* zinc blende SnGe: r2SCAN (remark: doubtful: it includes the strain energy of another functional's geometry) formation energy from the elements 0.0 eV/atom
* Si5C4Ge (Cm), P substituting for Si (site 3 of 5), 1 in 15: PBE (remark: doubtful: it includes the strain energy of another functional's geometry) substitution energy 1.5 eV
* CoPI (Pca21), two-dimensional (2D) nanosheet, 1 layer: MACE-MPA-0 (machine-learned potential) (remark: doubtful: it includes the strain energy of another functional's geometry) formation energy from the elements -0.2 eV/atom
* indium aluminum arsenide (InAl2As3) (P3m1), (11-20) surface, 8.2 Å film: PBE calculated minimum direct energy gap 1.476 eV
* Mg4SnGeSi2N8 (P1): PBEsol Hill-averaged shear modulus G_H 84.88 GPa, Hill Young's modulus E_H 215.7 GPa, max. Γ phonon freq. (computed cell) 872.6 cm-1, mixing enthalpy with respect to P21 Mg2GeSiN4 and P21 Mg2SnSiN4 4.992 meV per atom, VRH Poisson's ratio 0.271, polycrystalline longitudinal sound velocity 8.156 km s⁻¹
* Mo2S3Se (Cm), sheet, 2 layers: SCAN calculated minimum direct energy gap 1.407 eV
* monteponite (CdO), nitrogen atom occupying an oxygen lattice site (NO), 1 in 16: PBE+D3 calculated HOMO-LUMO gap 0.000 eV
* SrFI (P4/nmm), sheet, 2 layers: HSE06 ionization potential (IP) 7.4 eV
* C (Fd-3m), (111) surface, 18.6 Å film, hydrogen-capped: HSE06@PBE calculated band-gap energy 3.3 eV; vs expt.: bulk C (diamond, Fd-3m): band gap = 5.5 eV (300 K)
* Cd3SSeTe (P3m1), neutral Cd vacancy (next to 3 S and 1 Se), 24-atom cell, from the pure elements: r2SCAN formation energy E_f 3.5 eV
* Al12SbP3As8 (Cm): HSE03 (remark: doubtful: it includes the strain energy of another functional's geometry) mixing enthalpy with respect to Imm2 Al3PAs2 and Imm2 Al3SbAs2 6.527 meV per atom
* MgGePb2N4 (I-4), indium atom occupying a germanium lattice site (InGe), 1 in 4: r²SCAN+D3(BJ) N(E) within ~0.4 eV of E_F 0.191 states/eV per atom
* W2MoSi4Ge2 (C2): r²SCAN+D3(BJ)-ATM atomic volume 14 A^3/atom
* orthorhombic CaTiO3 (Pnma), (100) surface, 5.4 Å film: PBEsol avg. NN distance r_NN 1.927 Å, film thickness (nucleus to nucleus) 4.554 Å, minimum atomic pair distance r_min 1.771 Å
* tantalum boride (Ta3B4) (Immm): r²SCAN+D3(BJ) N(E) within ~0.4 eV of E_F 0.256 states/eV per atom
* perovskite KMgF3: PBEsol atomic volume 13 A^3/atom; vs expt.: volume = 12.67 Å³/atom (diffraction)
* titanium vanadium oxide (TiVO4) (I-4m2), (100) surface, 7.5 Å film: PBE avg. NN distance r_NN 1.830 Å, film thickness (nucleus to nucleus) 6.106 Å, minimum atomic pair distance r_min 1.731 Å
* palladium sulfide (PdS2) (Pbca), gold atom occupying a palladium lattice site (AuPd), 1 in 8: LDA (remark: doubtful) N(E) within ~0.4 eV of E_F 0.324 states/eV per atom
* sodium lithium tantalum oxide (NaLiTa2O6) (R3): PBEsol length of lattice vector a 5.344 Å, length of lattice vector c 13.73 Å
* Ge5Si (P3m1), neutral Si-on-Ge antisite (site 2 of 5), 24-atom cell: AM05 calculated maximum bandgap in the neighbourhood of the Fermi energy 0.312 eV, calculated HOMO-LUMO gap 0.312 eV
* Sn4SiGe3O16 (Pmm2): PBE orientationally averaged effective hole mass (harmonic average) 1.482 m0, mixing enthalpy with respect to I41md SnGeO4 and I41md SnSiO4 4.180 meV per atom
* Ge2SSe, indium atom occupying a germanium lattice site (InGe) (next to 2 S and 1 Se) in a sheet, 1 in 16: HSEsol (remark: doubtful) ionization potential (IP) 4.5 eV
* manganese oxide (Mn3O4) (I41/amd): PBE+U highest spin moment of any atom 4.481 μB; vs expt.: ordered moment = 4.34 μB (hausmannite, for Mn, 4.7 K, tetrahedral A site)
* Ru-Ni-Al compound RuNiAl6 (P-6m2), silver atom occupying a ruthenium lattice site (AgRu), 1 in 4: LDA length of lattice vector a 4.215 Å, length of lattice vector c 7.593 Å, average distance from the dopant site to its 11 nearest neighbors 2.696 Å, relative change in volume per atom 1.405 %
* Ga2PSb (P-4m2): LDA calculated HOMO-LUMO gap 0.128 eV
* Ba2SrHfTi2O9 (Cmmm): MACE-MPA-0 (machine-learned potential) max. Γ phonon freq. (computed cell) 783.8 cm-1
* NiAgAl2 (R-3m): MACE-MPA-0 (machine-learned potential) lowest optical phonon frequency at Γ (imaginary shown as negative) 59.62 cm-1
* hexagonal close-packed Ni, (10-10) surface, 6.5 Å film: PBE avg. NN distance r_NN 2.422 Å, film thickness (nucleus to nucleus) 4.754 Å, minimum atomic pair distance r_min 2.408 Å
* hafnium titanium nitride (HfTiN2) (Pmmn), (010) surface, 8.8 Å film: PBE N(E) within ~0.2 eV of E_F 0.439 states/eV per atom
* GaSe, sheet, under +2% of biaxial strain in its plane: HSE06 ionization potential (IP) 6.1 eV
* In3GaTeSe3 (Cm), two-dimensional (2D) nanosheet, 2 layers: PBE+D3 calculated minimum direct energy gap 1.047 eV
* Zn6P3I2Cl, two-dimensional (2D) nanosheet: PBEsol (remark: doubtful) CBM depth below vacuum 3.1 eV